{"formula": "Cd3 O4 Zn1 (0 1 0)", "sg": "C2/m, monoclinic", "case": "4.9 Å film", "xc": "r2SCAN", "vacuum work function [eV]": 4.8}
{"formula": "C2 Ge1 Si2 Sn1 (1 0 0)", "sg": "Imm2, orthorhombic", "case": "9.3 Å film", "xc": "PBEsol", "vacuum work function [eV]": 4.4}
{"formula": "Co1 Fe2 Ni1 (1 1 0)", "sg": "P4/mmm, tetragonal", "case": "4.1 Å film", "xc": "PBEsol", "vacuum work function [eV]": 4.9}
{"formula": "CuSe2", "sg": "Pnnm", "case": "(100) surface, 12.7 Å film", "xc": "PBEsol", "vacuum work function [eV]": 5.1}
{"formula": "Ag1 Pt2 Zn1 (1 1 0)", "sg": "P4/mmm, tetragonal", "case": "8.1 Å film", "xc": "r2SCAN", "vacuum work function [eV]": 4.8}
{"formula": "alpha-Bi2Pd (0 1 0)", "sg": "C2/m, monoclinic", "case": "8.5 Å film", "xc": "PBEsol", "vacuum work function [eV]": 4.3}
{"formula": "Cu5 Ni1 (0 1 0)", "sg": "Cmmm, orthorhombic", "case": "10.6 Å film", "xc": "optB88-vdW", "vacuum work function [eV]": 4.7}
{"formula": "ZrMoN2", "sg": "P-6m2", "case": "(11-20) surface, 4.5 Å film", "xc": "LDA", "vacuum work function [eV]": 3.8}
{"formula": "1T-TiTe2", "case": "2D sheet, 5 layers", "xc": "PBE+D3(BJ)", "vacuum work function [eV]": 4.8, "experimental value": "TiTe2 (1T-CdI2 type, P-3m1): work function 5.5 eV ((001) face, very-low-energy electron diffraction)"}
{"formula": "Mo1 P1 (11-20)", "sg": "P-6m2, hexagonal", "case": "9.6 Å film", "xc": "WC", "vacuum work function [eV]": 4.6}
{"formula": "Ni1 Pd1 Si2 (1 1 0)", "sg": "P4mm, tetragonal", "case": "6.8 Å film", "xc": "PBEsol", "vacuum work function [eV]": 4.9}
{"formula": "Au1 Ni1 Sn1 (0 0 1)", "sg": "I4/mmm, tetragonal", "case": "12.5 Å film", "xc": "r2SCAN", "vacuum work function [eV]": 4.5}
{"formula": "Ga2AlSbAs2", "sg": "Imm2", "case": "(100) surface, 6.2 Å film", "xc": "revTPSS", "remark": "doubtful", "vacuum work function [eV]": 4.8}
{"formula": "C2 Mo1 Ti1 (11-20)", "sg": "R-3m, rhombohedral", "case": "7.6 Å film", "xc": "r2SCAN", "vacuum work function [eV]": 3.9}
{"formula": "Ba2 N1 (11-20)", "sg": "R-3m, rhombohedral", "case": "3.9 Å film", "xc": "r2SCAN", "vacuum work function [eV]": 1.7}
{"formula": "arsenopyrite (FeAsS)", "case": "(0 0 1) face, 10.5 Å film", "xc": "LDA", "remark": "doubtful", "vacuum work function [eV]": 5.1}
{"formula": "C1 N1 Zr2 (10-10)", "sg": "R-3m, rhombohedral", "case": "5.7 Å film", "xc": "PBE", "vacuum work function [eV]": 3.7}
{"formula": "Au3 Pd1 (1 0 0)", "sg": "I4/mmm, tetragonal", "case": "6.1 Å film", "xc": "WC", "vacuum work function [eV]": 5.2}
{"formula": "alpha-AgF2", "sg": "Pbca, orthorhombic", "case": "2D sheet, 1 layer", "xc": "r2SCAN+rVV10", "vacuum work function [eV]": 7.4}
{"formula": "GeBiSbTe4", "case": "neutral Ge vacancy in a sheet, 28-atom cell", "xc": "LDA", "remark": "doubtful", "vacuum work function [eV]": 5.4}
{"formula": "Pd3PtTe4", "case": "(10-10) film, about 7 Å thick", "xc": "r2SCAN+D3(BJ)-ATM", "vacuum work function [eV]": 4.8}
{"formula": "ilmenite-type MnNiO3 (0001)", "case": "13.7 Å film", "xc": "PBEsol", "remark": "not the ground state; doubtful", "vacuum work function [eV]": 5.1}
{"formula": "As2 Mo1 Nb1 (11-20)", "sg": "P-6m2, hexagonal", "case": "6.3 Å film", "xc": "PBEsol", "vacuum work function [eV]": 4.2}
{"formula": "Mg1 O2 Pt1 (11-20)", "sg": "R-3m, rhombohedral", "case": "5.9 Å film", "xc": "PBE", "vacuum work function [eV]": 4.7}